{"formula": "ZnTe", "sg": "P6422", "case": "+2.4% biaxial strain in the (11-20) plane", "xc": "HSE06", "calculated E_gap [eV]": 1.22, "experiment": "unstrained ZnTe (F-43m): band gap = 2.39 eV (2 K)"}
{"formula": "ScInAlN3", "sg": "P3m1", "xc": "HSE12", "calculated E_gap [eV]": 3.25}
{"formula": "Cd2Mg2STe3", "sg": "Amm2", "xc": "GLLB-SC", "calculated E_gap [eV]": 2.20}
{"formula": "Sm2SbO2", "sg": "No. 139", "xc": "HSE06", "calculated E_gap [eV]": 0.00}
{"formula": "Fe2Co3Sn", "sg": "No. 164", "case": "using the Fe2Co3Ge cell parameters", "xc": "HSEsol", "calculated E_gap [eV]": 0.00}
{"formula": "ZrPtSe2Te2", "sg": "C2/m", "xc": "HSE06", "calculated E_gap [eV]": 0.00}
{"formula": "Y2AgAuTe", "sg": "No. 187", "xc": "PBEsol", "calculated E_gap [eV]": 0.00}
{"formula": "ordered PbS0.4Se0.6", "sg": "No. 166", "xc": "HISS+SOC", "calculated E_gap [eV]": 0.35}